Task: estimate the r2SCAN+rVV10 result for TiMo2S2Se4 [P3m1] (at 0.5 GPa).
Answer: single-crystal elastic constant C44 19.36 GPa and Poisson's ratio νH in the Hill approximation 0.218

Q: What does v2-sregTM give for BaBi2Ge [No. 63] (remark: doubtful)?
A: The N(E) within ~0.2 eV of EF is 0.390 states/eV per atom.

Task: estimate the MACE-MPA-0 (machine-learned potential) result for NiPtSi4 [No. 18] (same cell size and shape as NiPtGe4).
Answer: bulk modulus K 82 GPa

Task: estimate the PBEsol+DMFT result for GaMgNiO4 [No. 74] (+1% isotropic strain within the (100) plane).
Answer: maximum long-time d-shell magnetic moment in the paramagnetic phase 0.958 μ_B, maximum instantaneous local moment of a d shell 1.374 μ_B and quasiparticle mass enhancement factor m*/mb 3.925

Q: What does MS2 give for Ba2AlBiO6 [Fm-3m] (remark: doubtful: the gap is so narrow that the bands may be inverted)?
A: The hole eff. mass (directional harmonic avg.) is 0.973 m_e.

Experiment gives C8H6N2O2S4 (P-1) at ambient pressure a volume of 12.81 Å³/atom (298 K, diffraction).
Q: What does HSE06+D3 give for C8H6N2O2S4 [No. 2] (pressure: 0.5 GPa)?
A: The V/N is 12.2 Å³ per atom.

Task: estimate the HSEsol result for ZrMn4In [F-43m] (spins parallel).
Answer: calculated Eg 0.00 eV

Q: What does MACE-MPA-0 (machine-learned potential) give for CdIr2Sc4 [No. 166]?
A: The V/N is 20.0 Å³ per atom.

Task: estimate the r²SCAN result for plutonium dodecaboride (PuB12) [No. 225] (under uniaxial strain of +3% in the [001] direction).
Answer: magnetization M 0.34 μB/atom

Task: estimate the OFR2 result for La3Au2 [P4/mbm].
Answer: E_form -0.67 eV per atom

Q: What does HSE give for O6Pb2ScTa [No. 14]?
A: The d_min(Pb–any atom) is 2.560 Å.

Task: estimate the r2SCAN+rVV10 result for HfCr2AlC2 [P63/mmc].
Answer: magnetization M 0.66 μB/atom

Q: What does PET-OMat-S (machine-learned potential) give for CsRbPtH4 [I-4m2]?
A: The bulk modulus K is 12 GPa.

Q: What does MACE-MPA-0 (machine-learned potential) give for Mn6N2SiZn [No. 123]?
A: The E_form is -0.36 eV per atom.

Task: estimate the mBEEF result for AuCoInSb [No. 31].
Answer: N(E) within ~0.4 eV of EF 0.530 states/eV per atom

Q: What does GGA-PBEsol give for CaCoNiGe2 [I-4m2] (-3% biaxial strain in the (001) plane, other dimensions held)?
A: The magnetization M is 0.00 μB/atom.

Task: estimate the SevenNet-0 (machine-learned potential) result for ZrTiNi2Ge2 [Pmn21].
Answer: Hill shear modulus 40.46 GPa, E_VRH 111.5 GPa, Poisson's ratio νH in the Hill approximation 0.378, polycrystalline longitudinal elastic wave velocity vl 5.263 km/s, transverse elastic wave velocity in the polycrystal 2.333 km/s and ΘD (elastic) 318.1 K

Task: estimate the SevenNet-0 (machine-learned potential) result for F6LiTiTl [No. 149].
Answer: V/N 16.9 Å³ per atom

Task: estimate the MVS result for GeSi5Ti3 [No. 107].
Answer: N(E) within ~0.2 eV of EF 0.709 states/eV per atom

Q: What does DFT-LDA give for Sb3Se3O [P63/m] (remark: doubtful)?
A: The N(E) within ~0.4 eV of EF is 0.305 states/eV per atom.

Q: What does PET-MAD-S 1.6 (machine-learned potential) give for Hg3Mg3SSe5 [No. 156]?
A: The single-crystal elastic constant C44 is 14.13 GPa, the Poisson's ratio νH in the Hill approximation is 0.351, the polycrystalline longitudinal elastic wave velocity vl is 3.532 km/s, the transverse elastic wave velocity in the polycrystal is 1.694 km/s and the ΘD (elastic) is 187.9 K.

Q: What does r2SCAN+D3(BJ)-ATM give for Mg4S7Sn3 [No. 44] (pressure: 1.5 GPa)?
A: The calculated Eg is 0.30 eV.

Q: What does HSE give for BiMn2Sb3 [No. 42] (same cell size and shape as Ti2BiSb3)?
A: The magnetization M is 1.26 μB/atom.

Q: What does PBEsol+DMFT give for C15 ZrCo2 [Fd-3m]?
A: The maximum long-time d-shell magnetic moment in the paramagnetic phase is 0.233 μ_B, the maximum instantaneous local moment of a d shell is 1.479 μ_B and the quasiparticle mass enhancement factor m*/mb is 1.413.

Task: estimate the GGA-PBEsol result for Al6AsN2P3 [No. 156].
Answer: optical reflectance for 589 nm light 26.99 %, RI at 589 nm 3.157, Im(ñ) at 589 nm 0.127, RI at 193 nm 1.772 and Im(ñ) at 193 nm 2.527

Task: estimate the HSE result for Co2Sn5Y4 [No. 12] (-1% isotropic strain within the (010) plane).
Answer: N(E) within ~0.4 eV of EF 0.423 states/eV per atom, strain energy 2.157 meV/atom and half-trace of the in-plane stress tensor (compression negative) -1.602 GPa

Task: estimate the SevenNet-0 (machine-learned potential) result for VWZn [P3m1] (-1% biaxial strain in the (11-20) plane).
Answer: V/N 14.5 Å³ per atom

Task: estimate the DFT-LDA result for Co2MnPd [P4/nmm].
Answer: N(E) within ~0.2 eV of EF 1.416 states/eV per atom, spin polarisation in the vicinity of the Fermi level -5.13 %, Hill shear modulus 84.91 GPa, E_VRH 226.7 GPa, single-crystal elastic constant C11 293.3 GPa and single-crystal elastic constant C12 170.0 GPa

Task: estimate the r²SCAN result for vanadium trifluoride (VF3) [No. 221] (+−+− spin arrangement).
Answer: N(E) within ~0.4 eV of EF 0.650 states/eV per atom, largest local magnetic moment (spin contribution) 1.511 μ_B and E − E(FM start) 45.48 meV per V atom

Q: What does r2SCAN+SOC give for Co4GaNi3 [No. 123]?
A: The N(E) within ~0.2 eV of EF is 0.819 states/eV per atom, the largest local magnetic moment (spin contribution) is 1.843 μ_B and the largest absolute orbital contribution to an atom's magnetic moment is 0.076 μ_B.

Task: estimate the HSEsol result for IrLiSiZr [No. 216].
Answer: calculated minimum vertical band gap 2.793 eV and hole eff. mass (directional harmonic avg.) 0.600 m_e

Q: What does MACE-MPA-0 (machine-learned potential) give for Mn2Fe5Pt3 [P2/m]?
A: The bulk modulus K is 157 GPa.